DFT results

DFT (LDA) run on B₂NP(11-20) slab (R3m, rhombohedral), d_slab = 8.6 Å (remark: doubtful: the gap is so narrow that the bands may be crossed or inverted) finished: calculated E_g (direct) = 0.816 eV
DFT-PBEsol run on lanthanum scandium ruthenium oxide (LaSc₂RuO₆) (R3, rhombohedral), substitutional P impurity at the O site (3-fold site), substitution level 1/24 finished: calculated widest gap in the density of states around E_F = 0.898 eV, calculated energy gap between occupied and unoccupied states = 0.000 eV
DFT-PBE run on GeSi₃O₈ (Immm, orthorhombic) finished: unit-cell edge length a = 5.491 angstrom, cell length b = 6.054 angstrom, unit-cell edge length c = 6.108 angstrom
DFT-PBE run on gallium aluminum antimonide (Ga₄AlSb₅) (Cm, monoclinic), neutral Sb monovacancy (site 3 of 5), 30-atom supercell, elemental reference states (remark: doubtful) finished: defect formation enthalpy ΔH_f = 2.55 eV
PET-OMat-S (machine-learned potential) run on zinc cadmium mercury sulfide (Zn₃CdHg₂S₆) (P1, triclinic) finished: formation energy per atom = -0.55 eV atom⁻¹
DFT-PBE run on antifluorite Na₂Se(110) slab, d_slab = 4.8 Å finished: surface energy σ = 0.31 J/m2
rigid-ion Morse (force field) run on SnSiGe2O8 (Imm2) finished: volume = 9.8 Å³/atom
AM05 run on InAlAsSb (R3m), neutral As vacancy, 28-atom cell finished: density of states within about 0.4 eV of the Fermi energy = 0.390 states/eV per atom
MACE-MPA-0+D3(BJ) (machine-learned potential) run on Hf₃Ge₃N₄O₆ (Amm2, orthorhombic) (remark: doubtful: the cell and its end members may not have kept one structure) finished: mixing energy relative to Hf₃N₂O₃ and Ge₃N₂O₃ in the Cmcm structure = 135.6 meV atom⁻¹
PBEsol+D3 run on brucite MgH₂O₂ (P-3m1, trigonal), two-dimensional crystal, 1-layer finished: ionization energy = 4.50 eV
DFT (LDA) run on Ca₂Cd₆SiGe (P4mm, tetragonal) finished: density of states within about 0.4 eV of the Fermi energy = 0.371 states/eV per atom
DFT (LDA) run on Pt₆Si₂Ge (P-6, hexagonal) (remark: doubtful: it includes the strain energy of another functional's geometry) finished: formation energy per atom = -0.55 eV atom⁻¹
DFT-PBE run on Rh2O3(II)-type Al₂O₃(100) slab, d_slab = 10.6 Å finished: calculated E_g (direct) = 3.961 eV [expt.: bulk Al2O3 (α, R-3c): band gap = 8.8 eV (300 K)]
DFT-PBE run on TaNbAsP (Imm2), (010) surface, 3.4 Å film finished: mean distance to the closest neighbouring atom = 2.460 angstrom, vertical distance between the film's topmost and bottommost nuclei = 4.886 angstrom, minimum interatomic distance = 2.425 angstrom
DFT (LDA) run on platinum palladium silicide (PtPdSi₂) (Pmn2₁, orthorhombic), (100) facet, d_slab = 3.5 Å finished: calculated bandgap = 0.00 eV
PBEsol+SOC run on C16 Zr₂Fe finished: density of states within about 0.4 eV of the Fermi energy = 1.095 states/eV per atom
DFT-HSE06 run on GeBiAsSe4, sheet finished: calculated bandgap = 0.36 eV
SevenNet-l3i5 (machine-learned potential) run on w-BN (P63mc), neutral N-on-B antisite, 36-atom cell, N-rich finished: defect formation enthalpy ΔH_f = 4.78 eV
PBE+D3(BJ) run on tantalum molybdenum sulfide (TaMoS₄) (P-6m2, hexagonal), substitutional Nb impurity at the Mo site, substitution level 1/4 (remark: doubtful) finished: density of states within about 0.4 eV of the Fermi energy = 0.449 states/eV per atom
DFT (LDA) run on TaC (F-43m) (remark: doubtful: it includes the strain energy of another functional's geometry) finished: formation energy per atom = -0.04 eV atom⁻¹ [expt.: TaC (cubic, Fm-3m): formation enthalpy = -142.7 kJ/mol (298 K)]
DFT (LDA) run on GeSi5N8 (Pm), C substituting for N (site 1 of 8), 6.25% C (remark: doubtful: the moment doesn't fit the electron count, so bands are partly filled on this k-mesh) finished: calculated widest gap in the density of states around E_F = 2.703 eV, calculated energy gap between occupied and unoccupied states = 0.000 eV
PET-OMat-S+D3(BJ) (machine-learned potential) run on scandium niobium silicide (ScNbSi₂) (Pmn2₁, orthorhombic) finished: wavenumber of the lowest-lying optical phonon at the Brillouin zone centre (negative if imaginary) = 148.1 cm-1
DFT-PBE run on TaNbCN (R3m, rhombohedral), neutral B interstitial defect, 28-atom supercell, elemental reference states (remark: doubtful: it includes the strain energy of another functional's geometry) finished: defect formation enthalpy ΔH_f = 4.45 eV
r2SCAN+rVV10 run on GeS₂ (P4₂/nmc, tetragonal), two-dimensional crystal, 2 layers thick finished: CBM depth below vacuum = 4.27 eV
PET-OMat-S (machine-learned potential) run on zirconium niobium nitride (ZrNbN₂) (Pmma, orthorhombic) finished: bulk elastic modulus = 265 GPa
DFT-PBEsol run on RuO2 (P42/mnm) finished: volume = 10.3 Å³/atom [expt.: volume = 10.46 Å³/atom (diffraction)]
rVV10 run on Nb-V compound NbV (Cmmm, orthorhombic) finished: density of states within about 0.2 eV of the Fermi energy = 1.644 states/eV per atom, Fermi-surface average of v_F = 3.914 10⁵ m/s
SevenNet-0+D3(BJ) (machine-learned potential) run on rh-In₂O₃(0001) slab, d_slab = 9.7 Å finished: surface energy σ = 1.27 J/m2
DFT-r2SCAN run on epsilon-FeSi-type NiSi(001) slab, d_slab = 6.7 Å finished: surface energy σ = 0.95 J/m2
PBE+D3 run on orthorhombic BaSi₂ (Pnma, orthorhombic), substitutional As impurity at the Si site (site 1 of 3), substitution level 1/16 finished: calculated widest gap in the density of states around E_F = 0.638 eV, calculated energy gap between occupied and unoccupied states = 0.000 eV [expt.: undoped BaSi2 (orthorhombic, BaSi2 type, Pnma): band gap = 1.3 eV (300 K, indirect; one of two listed values)]
DFT (LDA) run on 3R-MoSe2 (R3m) finished: m_e* = 0.55 m₀ [expt.: MoSe2 (P63/mmc): electron mass = 0.8 m_e (monolayer)]
DFT-r2SCAN run on titanium nickel germanide (TiNiGe) (Pnma, orthorhombic) finished: volume = 13.7 Å³/atom